According to r²SCAN, the (100) cobalt diphosphide surface (P21/c) (slab thickness = 10.1 Å) has a surface energy per unit area of 1.32 J m-2.
According to r²SCAN, the (11-20) NbTaC2 surface (P-6m2) (slab thickness = 7.4 Å) has a surface energy per unit area of 2.47 J m-2.
At the LDA level, a (001)-cut slab of cobaltous oxide (around 12 angstroms thick, outermost cobalt swapped out for manganese) shows a magnetic moment of 1.61 μ_B/atom.
According to revPBE, the (0001) corundum-type diindium trioxide surface (slab thickness = 7.4 Å) has a VBM depth below vacuum of 6.77 eV. Measurements on In2O3 (Ia-3) find an ionisation energy of 8.15 eV.
According to r²SCAN, an In atom occupying a Mg lattice site in cubic perovskite caesium magnesium fluoride (In doping level: 25%) has a lattice parameter a of 4.290 Å, an avg. dopant–NN distance (6 neighbors) of 2.327 Å and a per-atom volume change ΔV/V0 of 7.694 %.
According to PBEsol, C substituting for N (site 1 of 2) in beta-Si3N4 (P63/m) (1 in 16) has a substitutional energy of 3.83 eV.
At the PET-OMat-S (machine-learned potential) level, neutral interstitial Ga in AlGaLi2Ge2 (R3m) (24-atom cell, μi = μi(pure element)) shows an energy of formation of 1.62 eV.
At the r²SCAN level, the (001) wolframite-type scandium orthoniobate surface (slab thickness = 7.6 Å) shows an E_vac − E_CBM of 3.58 eV.
At the SCAN level, BiSc3O6 (R3) shows an enthalpy of formation of -3.20 eV per atom.
At the LAK level, the (010) AlInN2 surface (Pna21) (slab thickness = 10.0 Å) (remark: doubtful: it includes the strain energy of another functional's geometry) shows a surface energy per unit area of 1.91 J m-2.
At the r²SCAN+D3(BJ) level, strontium zinc oxysulfide (Cmcm) shows a V/N of 17.3 Å³/atom.
At the LDA level, a 2D slab of tungsten(IV) sulfide (P63/mmc) (1L) shows a conduction-band effective mass of 0.31 m₀.
According to PBEsol, Pb3Al (Pm-3m) (remark: doubtful: the cell and its end members may not have kept one structure) has a mixing energy relative to Pb and Al in the Fm-3m structure of 176.6 meV atom⁻¹.
According to revPBE+D3(BJ), a 2D slab of Ge4H (H → Br in the outermost H layer) has a work function of 5.39 eV.
According to r²SCAN+D3(BJ), a sheet of Sb2Te3 (Pnma) (2 layers) has an E_vac − E_CBM of 4.04 eV.
According to LDA, a 2D slab of 2H-tungsten(IV) telluride (4-layer-thick film) has a calculated VBM–CBM gap of 0.82 eV. In the lab, WTe2 (1T' monolayer, Pmn21) shows a band gap of 0.06 eV (monolayer, film, ARPES).